DFT results

At the CHGNet 0.3.0 (machine-learned potential) level, CoF4Ge in Pmn21 (remark: doubtful: it relaxed to a cell whose proportions differ from the given one's by over 8%; without LO-TO splitting) shows a highest phonon wavenumber at q = 0 (without LO–TO splitting) of 441 cm^-1. According to DFT (r2SCAN), UCdO4 in Cmmm (+2.4% uniaxial strain along [001]) (remark: without LO-TO splitting) has a highest phonon wavenumber at q = 0 (without LO–TO splitting) of 721 cm^-1. According to vdW-DF-cx, CsNbO3 in R3m (remark: without LO-TO splitting) has a highest phonon wavenumber at q = 0 (without LO–TO splitting) of 605 cm^-1. At the PET-OMat-S (machine-learned potential) level, Ge3SiVW in C2 (remark: without LO-TO splitting) shows a highest phonon wavenumber at q = 0 (without LO–TO splitting) of 364 cm^-1. At the hybrid DFT (HSE06) level, Pb2WTiO6 in C2/m (remark: without LO-TO splitting) shows a highest phonon wavenumber at q = 0 (without LO–TO splitting) of 732 cm^-1. At the MACE-MPA-0 (machine-learned potential) level, Sr4Bi2S in I4/mmm (remark: without LO-TO splitting) shows a highest phonon wavenumber at q = 0 (without LO–TO splitting) of 270 cm^-1. According to MACE-MPA-0 (machine-learned potential), HfW2TaC4 in C2/m (remark: without LO-TO splitting) has a highest phonon wavenumber at q = 0 (without LO–TO splitting) of 624 cm^-1. According to DFT (PBEsol), ferroelectric orthorhombic O2Zr (remark: without LO-TO splitting) has a highest phonon wavenumber at q = 0 (without LO–TO splitting) of 712 cm^-1. As measured, O2Zr (monoclinic, P21/c) has a highest zone-centre phonon of 753 cm⁻¹ (powder, Raman spectroscopy).